TM run on O3 Os1 (P6/mmm) finished: mean atomic volume = 10.6 Å³ per atom
optB88-vdW+SOC run on Y2PdMn3Ga4 (P-4m2) finished: density of states N(E) averaged over approximately EF ± 0.2 eV = 0.801 states/eV per atom, largest single-site spin moment (m_max) = 3.291 μ_B, max. abs. orbital moment on a single atom = 0.018 μ_B
r2SCAN+D3(BJ) run on Al2 Cd2 Se3 Te2 (P3̄m1), +1.5% biaxial strain in the (0001) plane finished: mean atomic volume = 27.7 Å³ per atom
PET-OMat-S (machine-learned potential) run on TaPd12 (Im-3) finished: mean atomic volume = 16.0 Å³ per atom
DFT (PBEsol) run on K1 O2 V1 (C2/m), on the lattice of KCrO2 finished: mean nearest-neighbour (NN) spacing = 2.171 Å, average distance from the V site to its 6 nearest neighbors = 2.038 Å
r2SCAN+D3(BJ) run on TaMo3Se7Te (P3m1) finished: mean atomic volume = 21.3 Å³ per atom
DFT (r2SCAN) run on Hf3ZrC2 (Pm), -2% uniaxial strain along [010] finished: density of states N(E) averaged over approximately EF ± 0.2 eV = 0.515 states/eV per atom, strain energy = 4.772 meV per atom, uniaxial normal stress (compression negative) = -5.083 GPa
mBEEF run on Co4 Fe4 Ni1 Pt1 (Amm2) finished: net magnetization = 1.94 μB per atom
hybrid DFT (HSE06) run on In7 Pt4 Rh2 Sn1 (Pm), +1.6% uniaxial strain along [100], other dimensions held finished: theoretical bandgap = 0.00 eV
DFT (r2SCAN) run on Ca4MgTe5 (R-3m), at 1.5 GPa finished: mean atomic volume = 30.3 Å³ per atom
DFT (r2SCAN) run on Ga6AlN2As5 (Cm) finished: mean atomic volume = 18.9 Å³ per atom
DFT (PBEsol) run on As2 Ga3 Li1 Se2 (P4̄m2) finished: lowest zone-centre optic mode frequency (negative when imaginary) = 53.18 cm^-1
DFT (PBEsol) run on Cd2Hg2SeTe3 (P1) finished: formation energy = -0.26 eV per atom
DFT (r2SCAN) run on stannite Ag₂ZnGeSe₄ finished: formation energy = -0.37 eV per atom
vdW-DF3-opt2 run on OF2 (Pnma) finished: mean atomic volume = 13.8 Å³ per atom
PBEsol+DMFT run on Al1 Co1 Pt1 Zr1 (F4̄3m) finished: maximum PM-phase persistent d-shell moment = 1.392 μ_B, largest equal-time local magnetic moment of any d shell = 1.728 μ_B
optB88-vdW run on Li1 Pb1 Rh1 Ti1 (F4̄3m) finished: formation energy = -0.33 eV per atom
PBE+U run on Gd3 P6 Pd20 (Fm3̄m) finished: net magnetization = 0.74 μB per atom
hybrid DFT (HSE06) run on La4PdO7 (C2/m) finished: mean atomic volume = 15.4 Å³ per atom [observed: volume = 15.51 Å³/atom (diffraction)]
DFT (PBEsol) run on Cd4 Ge3 Sr1 (P4/mmm) finished: mean atomic volume = 23.0 Å³ per atom
DFT (r2SCAN) run on Ag1 Cs1 Se2 Zn1 (Cmme), on the lattice of CsAuZnSe2 finished: harmonic mean of the directional hole effective masses = 0.775 mₑ
DFT-LDA run on C4 Ge1 Si4 Sn1 (I4̄) (remark: doubtful: it includes the strain energy of another functional's geometry) finished: formation energy = 0.18 eV per atom
TPSS run on Br1 Cl2 Rb3 (P3̄m1) (remark: doubtful) finished: harmonic mean of the directional hole effective masses = 2.663 mₑ
PET-OMat-S (machine-learned potential) run on Be1 Cd3 Se1 Te3 (P3m1) finished: elastic stiffness coefficient c44 = 13.58 GPa, Poisson's ratio (Hill) = 0.329, longitudinal wave velocity of the polycrystalline aggregate = 3.359 km/s, polycrystalline shear wave velocity = 1.696 km/s, Debye characteristic temperature from elastic data = 179.8 K